Computed values

formula  symmetry  system  measured  method  remark  result
AgAuS2  C2/m  +2% uniaxial strain along [100]  -  r2SCAN+D3(BJ)  without LO-TO splitting  highest zone-center phonon 329 cm⁻¹
In$_{2}$SbSe  P4/mmm, No. 123  -  -  WC  without LO-TO splitting  highest zone-center phonon 165 cm⁻¹
NbAsS  Immm  -  -  DFT (PBEsol)  -  lowest optical phonon at the zone centre (negative if imaginary) -48.69 cm⁻¹
BaGeP$_{2}$S$_{8}$  C2/m, No. 12  -  -  DFT (PBEsol)  -  calculated band gap 0.00 eV
NbW  Fd$\bar{3}$m, No. 227  -2% uniaxial strain parallel to [001]  -  rSCAN  -  density of states within about 0.2 eV of the Fermi level 0.619 states/eV per atom; mean Fermi velocity 7.538 10⁵ m/s; energy relative to the unstrained cell 6.684 meV/atom; uniaxial stress, positive in tension -6.251 GPa
CoPtBr6  R-3  -  -  vdW-DF-cx  -  largest spin moment on one atom 2.264 μB
Ti$_{6}$Ga$_{2}$BC  C2/m, No. 12  -  -  HSE06 hybrid DFT  -  volume 14.3 Å³ per atom
BeCdSi$_{2}$P$_{4}$  I$\bar{4}$, No. 82  -  -  PET-OMAD-S (machine-learned potential)  -  bulk modulus 88 GPa
MnP-type nickel monosilicide  -  -  NiSi (Pnma): highest zone-centre phonon 398 cm⁻¹ (film, Raman scattering at room temperature)  HSE06 hybrid DFT  without LO-TO splitting  highest zone-center phonon 421 cm⁻¹
wurtzite ZnSe  P63mc  +1% uniaxial strain along [1-100]  unstrained ZnSe (wurtzite, P63mc): band gap 2.8 eV (300 K, direct)  HSE06 hybrid DFT  -  calculated band gap 2.43 eV
TaNb$_{3}$C$_{4}$  Pm$\bar{3}$m, No. 221  -  -  HSE06 hybrid DFT  doubtful: it includes the strain energy of another functional's geometry  formation energy -0.71 eV per atom
KIBr2  R-3m  -  -  DFT (PBEsol)  -  elastic constant C44 6.27 GPa
AlNi$_{3}$Pt$_{4}$  I4/mmm, No. 139  -  -  LAK  -  magnetic moment 0.47 μB per atom
ScCuS$_{2}$  P$\bar{4}$2$_{1}$m, No. 113  -  -  optB88-vdW  -  formation energy -1.54 eV per atom
LaCoNiP2  I-4m2  +2% biaxial strain in the (001) plane  -  DFT (PBEsol)  -  lowest optical phonon at the zone centre (negative if imaginary) 123.0 cm⁻¹
Li$_{4}$MgZn$_{3}$As$_{4}$  P$\bar{4}$3m, No. 215  -  -  DFT (PBEsol)  doubtful  static dielectric constant 17.2
ZrTaPt  P4/nmm, No. 129  -  -  HSE06 hybrid DFT  -  bulk modulus 172 GPa
SnPbCl2I2  P-1  -  -  DFT-LDA  -  calculated smallest direct gap 2.135 eV
Ca2CoNi2  C2/m  -  -  DFT (PBEsol)  not the ground state  density of states within about 0.4 eV of the Fermi level 1.055 states/eV per atom; shear modulus (Hill average) 37.68 GPa; Young's modulus (Hill average) 96.75 GPa; highest zone-centre vibration of the computed cell 268.7 cm⁻¹; largest spin moment on one atom 1.032 μB; Poisson's ratio (Hill average) 0.284
Mn$_{4}$CP  I422, No. 97  -  -  r2SCAN meta-GGA  -  magnetic moment 1.90 μB per atom
strontium aluminosilicate  P$\bar{3}$, No. 147  -  -  MS0  -  formation energy -3.21 eV per atom
Cd$_{4}$Hg$_{2}$S$_{4}$TeSe  P1, No. 1  -  -  MACE-MPA-0 (machine-learned potential)  -  lowest optical phonon at the zone centre (negative if imaginary) 26.80 cm⁻¹
TaRh$_{2}$  Cmmm, No. 65  -  -  optB88-vdW  -  density of states within about 0.2 eV of the Fermi level 0.534 states/eV per atom
Ca$_{2}$SrBr$_{6}$  P$\bar{6}$2m, No. 189  -  -  WC  -  formation energy -2.16 eV per atom
HfTaCoNi  Amm2, No. 38  -  -  r2SCAN meta-GGA  -  lowest optical phonon at the zone centre (negative if imaginary) 101.2 cm⁻¹
RbAuICl  Cm, No. 8  at the lattice parameters of KAuICl  -  DD-RSH-CAM  -  calculated band gap 6.21 eV
GeSi$_{3}$O$_{8}$  C2/m, No. 12  -  -  LAK  -  calculated band gap 5.11 eV
AlSnCu  Ima2, No. 46  -  -  DFT (PBEsol)  -  formation energy -0.04 eV per atom
Al$_{2}$AsSb  R3m, No. 160  +1% uniaxial strain parallel to [11$\bar{2}$0]  -  DFT (PBEsol)  -  energy relative to the unstrained cell 0.677 meV/atom; uniaxial stress, positive in tension 0.852 GPa
bromine pentafluoride  Cmc2$_{1}$, No. 36  at 3 GPa  -  rVV10  -  lowest optical phonon at the zone centre (negative if imaginary) -60.38 cm⁻¹
2H-AuAlO2  P63/mmc  -  -  HSE06+BSE  -  refractive index at 589 nm with excitons 3.325
In₂SSeTe  P2₁/m, monoclinic  lattice fixed to that of Sb₂SSeTe  -  DFT-LDA  -  calculated smallest direct gap 0.286 eV